DFT results

Within r2SCAN, the (111) surface of Pt3Cd (Pm-3m) (4.6 Å film) is found to have a theoretical E_g of 0.00 eV.
Within PBEsol, Ca2GaSb (Amm2) is found to have a theoretical E_g of 0.00 eV.
Within rev-vdW-DF2, the (111) facet of CaF2-type nickel disilicide (9.3 Å thick film) is found to have a theoretical E_g of 0.00 eV.
Within PBEsol, the (11-20) facet of cadmium metagermanate (CdGeO3) (No. 167) (7.9 Å thick film) is found to have a theoretical E_g of 1.04 eV.
Experiment gives ZrSSe (P-3m1) a band gap of 1.46 eV (single crystal, n-type, approximate). A 2D slab of ZrSSe (No. 156) (number of layers: 2) was studied in HSE06@PBE, where its theoretical E_g equals 1.40 eV.
Measurements on bulk InGaO3 (β-Ga2O3 type, C2/m) find a band gap of 3.3 eV (approximate). Within HSE06@PBE, the (100) facet of monoclinic InGaO3 (No. 12) (12.9 Å thick film) (remark: doubtful: differences from other cells or methods may come from unequal k-meshes, smearings or other settings) is found to have a theoretical E_g of 3.19 eV.
Within LDA, a 2D slab of ordered NbS1.5Te0.5 (No. 31) (number of layers: 4) is found to have a theoretical E_g of 0.00 eV.
The (11-20) surface of SnGe3 (P3m1) (6.2 Å film, hydrogen-capped) was studied in r2SCAN, where its theoretical E_g equals 2.05 eV.
Measurements on In0.5Al0.5P (alloy, F-43m) find a smallest direct gap of 2.61 eV (film, 6e+17 carriers per cm³, p-type cladding layer in laser structure, photoreflectance). The (100) facet of ordered In0.5Al0.5P (No. 115) (6.0 Å thick film) was studied in HSE06@PBE, where its theoretical E_g equals 1.14 eV.
Within HSE06@PBE, a 2D slab of zirconium platinum selenide ZrPt3Se8 is found to have a theoretical E_g of 1.19 eV.
AlIn2B3N6 (No. 157) was studied in HSE06@PBE, where its theoretical E_g equals 3.19 eV.
Experimentally, bulk ScB2 (P6/mmm) has a band gap of 0 eV (a metal, no gap). Within AM05, the (11-20) facet of AlB2-type scandium diboride (7.8 Å thick film) is found to have a theoretical E_g of 0.00 eV.
A 2D slab of hafnium niobium sulfide HfNbS4 (No. 10) (number of layers: 2) was studied in PBEsol, where its theoretical E_g equals 0.00 eV.
When SnS2 (P-3m1) is measured, the band gap is 2.28 eV (single crystal, p-type, halogen-free vapor transport, 5% excess sulfur). Within PBE, stannic sulfide (SnS2) (No. 227) is found to have a theoretical E_g of 1.17 eV.
The (100) facet of Cu3Al4 intermetallic (No. 12) (13.1 Å thick film) was studied in PBE, where its theoretical E_g equals 0.00 eV.
As measured, bulk MgTe (F-43m) has a band gap of 3.5 eV (quoted in the Experimental column of Table 1). The (10-10) facet of magnesium telluride (MgTe) (No. 186) (12.0 Å thick film) was studied in PBE0@PBE, where its theoretical E_g equals 3.38 eV.
Within LDA, Zr2NiZnAl2 intermetallic (No. 12) is found to have a theoretical E_g of 0.00 eV.
The (110) surface of thortveitite-type Mg2As2O7 (C2/m) (15.3 Å film) was studied in HSE06@PBE, where its theoretical E_g equals 5.40 eV.
The (010) facet of ordered Si0.5Ge0.5O2 (No. 65) (12.4 Å thick film) was studied in HSE06@PBE, where its theoretical E_g equals 3.89 eV.
Within PBE, MgCdCu4Si2Se8 (No. 6) is found to have a theoretical E_g of 0.66 eV.
HfGeTi2O8 (No. 143) was studied in PBEsol0, where its theoretical E_g equals 5.86 eV.
Sn4SeSO6 (No. 160) was studied in HSE06@PBE, where its theoretical E_g equals 2.73 eV.
The (010) facet of iridium platinum silicide IrPtSi2 (No. 11) (8.9 Å thick film) was studied in PBE, where its theoretical E_g equals 0.00 eV.
When bulk VO2 (P21/c) is measured, the band gap is 0.7 eV (300 K). Within RPBE, the (001) surface of rutile VO2 (P42/mnm) (7.1 Å film) is found to have a theoretical E_g of 0.00 eV.
ordered W0.5Mo0.5O3 (No. 6) was studied in r2SCAN, where its theoretical E_g equals 1.64 eV.
Within HSEsol, the (010) facet of ordered Sn0.2Ge0.8Te (No. 8) (8.4 Å thick film) is found to have a theoretical E_g of 0.87 eV.
A 2D slab of TiSnS2Se2 (No. 12) (number of layers: 1) was studied in PBE, where its theoretical E_g equals 0.00 eV.
Within LDA, Si2GeO6 (No. 21) is found to have a theoretical E_g of 5.22 eV.
Within PBEsol, SnSiO4 (I41md) is found to have a theoretical E_g of 2.35 eV.
A (10-10) film of AuSn (about 8 Å thick, with Cu for the outermost Sn) was studied in PBEsol, where its theoretical E_g equals 0.00 eV.
Within PBE0@PBE, As2S2Te (No. 109) is found to have a theoretical E_g of 2.62 eV.
When SnSSe (alloy, P-3m1) is measured, the band gap is 1.59 eV (nanostructure, diffuse reflectance). A sheet of Janus SnSSe (P3m1) (3 layers) was studied in HSE06@PBE, where its theoretical E_g equals 1.26 eV.